Q: What does r²SCAN give for LiSbF6 (space group R-3)?
A: The lattice constant c is 13.62 Å, the ρ_calc is 3.964 g/cc, the average nearest-neighbor distance is 1.909 Å and the closest atom–atom distance is 1.894 Å.
Experiment gives it a = 5.18, c = 13.6 Å (single crystal, single-crystal XRD).

Task: estimate the GGA-PBEsol result for the (010) face of Pb3 S2 Sn2 Te3 (space group Cm) (8.7 Å thick layer).
Answer: average nearest-neighbor distance 2.808 Å, slab thickness d between the centres of the outermost atoms 6.860 Å and closest atom–atom distance 2.638 Å

Q: What does HSE give for substitutional ruthenium on the silicon site in zircon (ZrSiO4) (substitution level 1/8)?
A: The calculated highest occupied to lowest unoccupied eigenvalue gap is 1.915 eV, the net μ_spin per cell is 2 Bohr magnetons and the maximum atom-resolved spin moment is 1.089 Bohr magnetons.

Task: estimate the BEEF-vdW result for neutral oxygen in an interstitial position in Hf1 Mo1 N6 Ti4 (space group C2/m) (pure-element reservoirs, 36-atom supercell) (remark: doubtful: it includes the strain energy of another functional's geometry).
Answer: formation energy E_f 1.27 eV

Q: What does PET-MAD-S 1.6+D3(BJ) (machine-learned potential) give for Mo5Se8Te2 (space group Cm)?
A: The shear modulus (VRH average) is 29.62 GPa, the VRH Young's modulus is 70.89 GPa and the polycrystalline Poisson's ratio ν (Hill average) is 0.197.

Q: What does r²SCAN give for the (100) surface of Ti4NbGa3 (space group I4/mmm) (4.4 Å film)?
A: The specific surface energy is 1.77 J m⁻².

Task: estimate the HISS result for the (010) surface of Sc2HfNiCu2Al3 (space group Amm2) (6.0 Å film).
Answer: calculated electronic band gap 0.00 eV

Task: estimate the HSE result for the (010) face of As1 Cs1 H2 (space group Cm) (11.9 Å thick layer).
Answer: specific surface energy 0.12 J m⁻²